DFT results

When zinc-blende gallium monoarsenide is calculated with r²SCANh, the heat of formation is -0.48 eV/atom. When it is measured, the formation enthalpy is -74.1 kJ/mol, or -0.384 eV/atom (zincblende, 298.15 K).
We ran vdW-DF3-opt2 on Al2S3 (R3m) and found that its heat of formation is -1.15 eV/atom. As measured, Al2S3 (P61) has a formation enthalpy of -724 kJ/mol, or -1.501 eV/atom (single crystal, 298 K).
When Ca4Mg2Sb2S3 (P-3m1) is calculated with r²SCAN+rVV10, the heat of formation is -1.66 eV/atom.
We ran DFT (r2SCAN) on Na2AlF5 (Cmcm) and found that its heat of formation is -3.44 eV/atom.
We ran DFT (r2SCAN) on Ni8Zn3In3Sn10 (R3m) and found that its heat of formation is -0.17 eV/atom.
We ran DFT (r2SCAN) on RbAg2Au3 (P6/mmm) and found that its heat of formation is -0.16 eV/atom.
We ran hybrid DFT (HSE06) on LiAgZnSiO4 (Pc) and found that its heat of formation is -1.95 eV/atom.
We ran HSEsol on MgCd15Zn16Te31S (Cm) and found that its heat of formation is -0.57 eV/atom.
We ran DFT (r2SCAN) on NiAs-type manganese monoantimonide and found that its heat of formation is -0.23 eV/atom. Experiment gives MnSb (P63/mmc) a formation enthalpy of -50 kJ/mol (298 K, thermochemical tables).
When Cs4Rb8Cu12V7SbO32 (R3m) is calculated with DFT (r2SCAN), the heat of formation is -1.83 eV/atom.
When Rb2LiAlAs2 (Pmma) is calculated with HSE06+D3, the heat of formation is -0.59 eV/atom.
We ran r²SCAN+rVV10 on NaCu9 (P-3) and found that its heat of formation is 0.07 eV/atom.
We ran DFT (r2SCAN) on Sc3Hf4Co6 (P4/m) and found that its heat of formation is -0.31 eV/atom.
We ran DFT (r2SCAN) on SnGe2 (P-3m1) and found that its heat of formation is 0.06 eV/atom.
We ran r²SCAN+rVV10 on Ba3SiO (C2/c) and found that its heat of formation is -1.29 eV/atom.
We ran DFT (r2SCAN) on VWCoNiB2 (Pmn21) and found that its heat of formation is -0.48 eV/atom.
We ran DFT (r2SCAN) on La2B12H (P4/mmm) and found that its heat of formation is -0.48 eV/atom.
When TlPa3O8 (P63/mmc) is calculated with r²SCAN+rVV10, the heat of formation is -3.46 eV/atom.
We ran r²SCAN+rVV10 on Ba2CaB2N4 (C2/m) and found that its heat of formation is -1.33 eV/atom.
When GaAlGe2Se2 (R3m) is calculated with r²SCAN+rVV10, the heat of formation is -0.51 eV/atom.
We ran DFT (PBEsol) on LiTaAl2 (P4/mmm) and found that its heat of formation is -0.17 eV/atom.
We ran HSE06+D3 on Al2GeTe (I-42d) and found that its heat of formation is -0.20 eV/atom.
We ran DFT (r2SCAN) on AgPd3S4 (P2/m) and found that its heat of formation is -0.35 eV/atom.
We ran r²SCAN+U on gillespite (BaFeSi4O10) and found that its heat of formation is -3.00 eV/atom.